1. trigonal AlAs3Ga2 (P3m1), (11-20) face, 10.2-Å-thick slab: DFT (PBE) electron affinity (EA) 4.2 eV
2. Cd2SSe (P3m1), (11-20) surface, 8.6 Å film: DFT (PBE) ionization energy 6.0 eV
3. rhombohedral NaNbO6W (R3), vanadium at the W position, sublattice concentration 1/4: optB88-vdW (remark: doubtful) net μ_spin per cell 0.327 Bohr magnetons, largest local magnetic moment (spin contribution) 0.026 Bohr magnetons
4. orthorhombic ordered W0.5Mo0.5Se2 (Pmma): DFT (PBE) (remark: doubtful: it includes the strain energy of another functional's geometry) enthalpy of formation -0.6 eV per atom
5. monoclinic AlAs3In5P3 (Pm): DFT (PBEsol) In–neighbour distance averaged over the 4 closest atoms 2.577 Å, Al–neighbour distance averaged over the 4 closest atoms 2.473 Å
6. AgNO2 (Imm2): r2SCAN+D3(BJ) average volume per atom 13 Å³ per atom [lab value: volume = 14.10 Å³/atom (diffraction)]
7. hexagonal In2PSbSr (P6_3mc): DFT (PBE) average volume per atom 31 Å³ per atom
8. AlFe2Si (Fm-3m), (110) surface, 3.9 Å film: DFT (LDA) (remark: doubtful) electron work function 5.0 eV
9. rock-salt silver chloride (Fm-3m), (001) face, 16.3-Å-thick slab: TPSS ionization energy 5.4 eV [lab value: AgCl (Fm-3m): ionisation energy = 7.55 eV (UPS)]
10. cubic AlIr3 (Pm-3m), neutral antisite Al on the Ir sublattice, 32-site supercell: TPSS density of electronic states g(E) within roughly 0.4 eV on either side of the Fermi level 0.912 states/eV per atom
11. trigonal CGeSi2 (P3m1), (11-20) face, 6.8-Å-thick slab: PET-OMAD-S (machine-learned potential) E_surf 0.6 J m⁻²
12. trigonal C3NbTa2 (P-3m1), neutral Nb monovacancy, 24-site supercell: DFT (PBEsol) mean radial displacement of the defect's first coordination shell (positive outward) 0.026 Å, max. displacement of host atoms 0.102 Å
13. hexagonal silicon carbide (SiC) (P6_3/mmc), (10-10) face, 12.4-Å-thick slab: DFT (PBE) avg. NN distance r_NN 2.012 Å, z_max − z_min of the slab's atomic positions 11.41 Å, smallest interatomic separation 1.971 Å
14. RuNbO4 (Cmmm), F substituting for O (next to 2 Nb and 1 Ru), 1 in 16: DFT (PBEsol) substitution energy -0.3 eV
15. η-N3Ta2: MACE-MPA-0 (machine-learned potential) average volume per atom 10 Å³ per atom
16. monoclinic Cd4MgSSe5Zn (Pm): BLYP harmonic mean of the directional hole effective masses 0.290 m0
17. CrGeTe3, atomically thin sheet: DFT (PBEsol) electron affinity (EA) 4.7 eV
18. hexagonal BrPV (P6_3mc): r2SCAN+rVV10 computed band-gap energy 0.0 eV
19. CaC2-type LuC2 (I4/mmm): DFT (PBEsol) average volume per atom 12 Å³ per atom
20. trigonal ordered Hf0.75Zr0.25Se2 (P-3m1): PBE+D3(BJ) computed minimum direct energy gap 0.358 eV
21. IrAl (P3m1), under -3% of biaxial strain in the (0001) plane: DFT (PBE) lattice constant a 2.777 Å, unit-cell edge length c 16.81 Å
22. rhombohedral Sb2Ti3W3 (R32), neutral Sb monovacancy, 32-atom simulation cell, with respect to the elemental phases: PET-MAD-S 1.6 (machine-learned potential) defect formation energy 4.0 eV
23. hexagonal N6NbTa2V3 (P-6): DFT (PBEsol) enthalpy of formation -1.3 eV per atom
24. orthorhombic Br3Cs2I3Sn (Fmm2), S at the I position (site 2 of 2), dopant: S, 16.7%: PBE+D3(BJ) net μ_spin per cell 1 Bohr magnetons, largest local magnetic moment (spin contribution) 0.590 Bohr magnetons